Calculations on a two-dimensional crystal of 1T-TaS$_{2}$ (P$\bar{3}$m1) (2L) with optB88-vdW yield a work function Φ of 5.35 eV. Measurements on TaS2 (P-3m1) find a work function of 5.2 eV.

Calculations on ordered W$_{0.6}$Mo$_{0.4}$ (010) (Fmmm) (t$_{film}$ = 6.8 Å) with DFT (r2SCAN) yield a work function Φ of 4.87 eV.

With DFT (r2SCAN), we obtain for the (001) surface of MgAg2 (Cmcm) (11.9 Å film) (remark: doubtful: the k-mesh, or the interpolation on it, may be too coarse) a work function Φ of 4.27 eV.

Calculations on the (100) surface of SnGe (Fmmm) (11.0 Å film) with DFT (LDA) yield a work function Φ of 4.37 eV.

With DFT-PBE, we obtain for the (110) surface of fcc Fe (Fm-3m) (9.9 Å film) a work function Φ of 3.89 eV. Experiment gives Fe (γ, Fm-3m) a work function of 4.68 eV (photoelectric).

Calculations on the (001) surface of MnSe (Fm-3m) (10.2 Å film) with DFT (LDA) yield a work function Φ of 4.34 eV.

Calculations on a (001)-oriented slab of TiAl$_{2}$ (with a thickness of about 12 Å) with DFT (r2SCAN) yield a work function Φ of 4.34 eV.

Calculations on the (11-20) surface of Ge3Si2C3 (P3m1) (8.2 Å film) with DFT-PBE yield a work function Φ of 4.59 eV.

Calculations on orthorhombic NiGe (010) (t$_{film}$ = 6.8 Å) with DFT-PBE yield a work function Φ of 4.62 eV.

With DFT (LDA), we obtain for cubic ZrN (001) (t$_{film}$ = 6.9 Å) a work function Φ of 2.66 eV. As measured, ZrN (Fm-3m) has a work function of 3.9 eV.

With PBE+D3(BJ), we obtain for a two-dimensional crystal of TiPd$_{2}$Te$_{4}$Se$_{2}$ (P3m1) (2L) (remark: doubtful) a work function Φ of 5.34 eV.

With DFT-PBE, we obtain for ordered W$_{0.5}$Mo$_{0.5}$Si$_{2}$ (100) (C2/m) (t$_{film}$ = 7.8 Å) a work function Φ of 4.50 eV.

With PW91, we obtain for Ni$_{3}$Fe (100) (Pmmn) (t$_{film}$ = 8.0 Å) a work function Φ of 4.93 eV.

With LAK, we obtain for β-Yb (001) (t$_{film}$ = 10.7 Å) a work function Φ of 2.66 eV. Experiment gives Yb (Fm-3m) a work function of 2.6 eV (approximate value).

Calculations on the (100) surface of BaSrBi (Imm2) (7.7 Å film) with PBE+D3 yield a work function Φ of 1.43 eV.

Calculations on SrBi$_{3}$ (111) (Pm$\bar{3}$m) (t$_{film}$ = 11.5 Å) with vdW-DF-cx yield a work function Φ of 3.63 eV.

With DFT-PBE, we obtain for the (010) surface of Nb2AsP (Imm2) (5.1 Å film) a work function Φ of 4.38 eV.

With DFT (r2SCAN), we obtain for ZrPtSi$_{2}$ (100) (Pmn2$_{1}$) (t$_{film}$ = 8.1 Å) a work function Φ of 4.16 eV.

Calculations on a two-dimensional crystal of TaW$_{2}$S$_{6}$ with DFT-PBE yield a work function Φ of 5.70 eV.

Calculations on NbAs (110) (I4$_{1}$md) (t$_{film}$ = 4.9 Å) with DFT-PBEsol yield a work function Φ of 4.71 eV.

With DFT (r2SCAN), we obtain for CaAg (010) (Cmcm) (t$_{film}$ = 5.7 Å) a work function Φ of 2.67 eV.

With DFT-PBEsol, we obtain for the (001) surface of WGe (P213) (5.0 Å film) a work function Φ of 4.59 eV.

Calculations on ordered NiS$_{0.5}$Se$_{0.5}$ (11$\bar{2}$0) (P$\bar{6}$m2) (t$_{film}$ = 3.6 Å) with DFT-PBE yield a work function Φ of 4.82 eV.

Calculations on L10-ordered MnGa (110) (t$_{film}$ = 7.6 Å) with DFT-PBEsol yield a work function Φ of 4.55 eV.

With DFT (r2SCAN), we obtain for a (0001)-oriented slab of ReFe$_{3}$ (thickness ≈ 10 Å, indexed as {0001} in the underlying hexagonal cell, Ru substituted for the outermost Fe) (remark: doubtful) a work function Φ of 5.26 eV.

With DFT-PBE, we obtain for dhcp Cu (0001) (t$_{film}$ = 10.5 Å) a work function Φ of 4.74 eV. When Cu (phase not stated) is measured, the work function is 4.59 eV (one particular crystal face).

Calculations on Ni$_{3}$In$_{2}$Sb$_{2}$ (010) (Cm) (t$_{film}$ = 8.1 Å) with DFT (LDA) yield a work function Φ of 4.65 eV.

Calculations on ZrWC$_{2}$ (11$\bar{2}$0) (P$\bar{6}$m2) (t$_{film}$ = 4.6 Å) with DFT (r2SCAN) yield a work function Φ of 3.69 eV.

Calculations on a (100)-oriented slab of NaGa$_{4}$ (≈8 Å thick, Ga → Al substitution at the outermost Ga sites) with DFT (r2SCAN) yield a work function Φ of 3.87 eV.

With DFT (r2SCAN), we obtain for Cu$_{4}$Al (10$\bar{1}$1) (R$\bar{3}$m) (t$_{film}$ = 4.5 Å) a work function Φ of 4.37 eV.

Calculations on the (10-10) surface of NiFe (R-3m) (4.4 Å film) with DFT (LDA) yield a work function Φ of 4.67 eV.

With DFT (r2SCAN), we obtain for W$_{2}$MoGeSi$_{5}$ (010) (Cm) (t$_{film}$ = 9.1 Å) a work function Φ of 4.31 eV.